When tetragonal CaSn2ZnO4 (No. 107) ((001)-plane biaxial strain: -2%) is calculated with PBE+D3(BJ), the mean in-plane stress σ∥ (positive = tensile) is -2.688 GPa.
We ran GGA-PBEsol on monoclinic InGa2AlO6 (No. 8) ((001)-plane biaxial strain: +1.6%, cell clamped out of plane) (remark: doubtful) and found that its direction-averaged hole mass mh (harmonic mean) is 1.820 m0.
Measurements on SnSe (Fm-3m) find a volume of 27.27 Å³/atom (diffraction). We ran r2SCAN+SOC on rock-salt SnSe and found that its V/N is 27 A^3/atom.
When SiCO4 (P21) is calculated with GGA-PBEsol, the shortest O–neighbor distance in the first coordination shell is 1.370 angstrom and the maximum first-shell O–neighbour separation r_max is 1.633 angstrom.
We ran PET-OMat-S (machine-learned potential) on trigonal Cd2SSe (No. 156) (remark: without LO-TO splitting) and found that its highest phonon wavenumber at q = 0 (without LO–TO splitting) is 247 1/cm.
When orthorhombic HfSn3O8 (No. 65) is calculated with GGA-PBE, the electron effective mass is 0.26 m0.
When orthorhombic NbTa3 (No. 65) is calculated with DFT-LDA, the density of states within about 0.2 eV of the Fermi energy is 1.476 states/eV per atom and the mean carrier speed at the Fermi energy is 4.443 10⁵ m/s.
We ran r2SCAN+rVV10 on HfSSe (R3m) and found that its C33 is 35.70 GPa, its C44 is 6.99 GPa and its Hill-averaged Poisson ratio is 0.272.
When glaserite K3NaS2O8 ((10-10)-plane biaxial strain: -1.2%) is calculated with PBE0@PBE, the computed E_gap is 8.3 eV.
When trigonal TaSi2CGe2 (No. 156) is calculated with PET-OMAD-S (machine-learned potential), the formation enthalpy is 0.3 eV atom⁻¹.
When Pb2HfTiO6 (I4/m) (-0.75% biaxial strain in the (001) plane) is calculated with GGA-PBE, the ΔE vs. the undeformed cell is 1.388 meV/atom and the mean in-plane stress σ∥ (positive = tensile) is -2.060 GPa.
We ran GGA-PBE on orthorhombic Fe4O5 (No. 63) (remark: doubtful: it includes the strain energy of another functional's geometry) and found that its formation enthalpy is -1.1 eV atom⁻¹.
We ran GGA-PBEsol on an ultrathin sheet of Bi2InSbTe6 and found that its electron effective mass is 0.24 m0.
When LaNbO4 (I41/a) (+3% shear strain between [110] and [001]) is calculated with GGA-PBE, the avg. NN distance rNN is 1.978 angstrom, the shortest Nb–neighbor distance in the first coordination shell is 1.873 angstrom and the maximum first-shell Nb–neighbour separation r_max is 1.877 angstrom.
When tetragonal AgCo2Ni (No. 139) is calculated with SevenNet-l3i5 (machine-learned potential), the V/N is 13 A^3/atom.
We ran r²SCAN on Ge3Sn (P21/m) and found that its formation enthalpy is 0.1 eV atom⁻¹.
We ran DFT-LDA on tetragonal ZnSbAsO (No. 129) (pressurized to 3 GPa) and found that its density of states within about 0.2 eV of the Fermi energy is 0.098 states/eV per atom.
We ran SCAN on trigonal K3Cl2Br (No. 164) ((0001)-plane biaxial strain: -2%) and found that its direction-averaged hole mass mh (harmonic mean) is 1.465 m0.
When hexagonal Co4PtGe (No. 187) is calculated with DFT-LDA, the magnetic moment per atom is 0.8 μB per atom.
When orthorhombic Fe2Co (No. 69) is calculated with GGA-PBEsol, the lattice constant a is 2.789 angstrom, the b lattice parameter is 3.967 angstrom, the c-axis lattice parameter is 11.87 angstrom, the density ρ is 8.627 g/cm³, the avg. NN distance rNN is 2.413 angstrom and the shortest Co–neighbor distance in the first coordination shell is 2.413 angstrom.
When monoclinic HfSnSi2O8 (No. 6) ((001)-plane biaxial strain: +3%) is calculated with r²SCAN, the direction-averaged hole mass mh (harmonic mean) is 1.784 m0.
We ran GGA-PBEsol on monoclinic Ga4N2PAs (No. 6) and found that its density of states within about 0.2 eV of the Fermi energy is 0.112 states/eV per atom.
When orthorhombic Ti3TaAl8 (No. 44) is calculated with EAM (force field), the arithmetic mean of the Voigt and Reuss shear moduli is 17.69 GPa, the E_VRH is 48.54 GPa, the Hill-averaged Poisson ratio is 0.372, the longitudinal sound velocity vl (polycrystalline) is 4.450 km s⁻¹, the polycrystalline shear wave velocity is 2.009 km s⁻¹ and the Debye temperature from elastic wave velocities is 262.0 K.
We ran GGA-PBE on FeNiCdZn (Pmm2) (+2.4% biaxial strain in the (001) plane, other dimensions held) and found that its avg. NN distance rNN is 2.654 angstrom, its shortest Ni–neighbor distance in the first coordination shell is 2.567 angstrom and its maximum first-shell Ni–neighbour separation r_max is 2.988 angstrom.
We ran PBE+D3(BJ) on PbSi4C7 (P-6) (-1.5% uniaxial strain along [1-100]) and found that its mean strain normal to the load axis is 0.315 %.
We ran GGA-PBE on an ultrathin sheet of ZrSnSe3Te (remark: doubtful) and found that its density of states within about 0.2 eV of the Fermi energy is 0.175 states/eV per atom.
We ran GGA-PBE on hexagonal SrRh3Co3As4 (No. 187) and found that its V/N is 15 A^3/atom.
When trigonal ScGaN2 (No. 156) (pressurized to 5 GPa) is calculated with GGA-PBEsol, the bulk modulus K is 175 GPa.
We ran PET-OMat-S (machine-learned potential) on rhombohedral Zr2Nb2CrC5 (No. 166) and found that its formation enthalpy is -0.5 eV atom⁻¹.
We ran GGA-PBEsol on trigonal Li2SrSiO4 (No. 152) (+1.12% shear, axes [11-20] and [1-100]) and found that its avg. NN distance rNN is 1.833 angstrom, its shortest O–neighbor distance in the first coordination shell is 1.648 angstrom and its maximum first-shell O–neighbour separation r_max is 1.656 angstrom.
We ran HSE on monoclinic Ba4Y2ScGaSe10 (No. 8) and found that its computed E_gap is 2.0 eV.
When an ultrathin sheet of SnVS4 is calculated with GGA-PBEsol, the magnetic moment per atom is 0.1 μB per atom.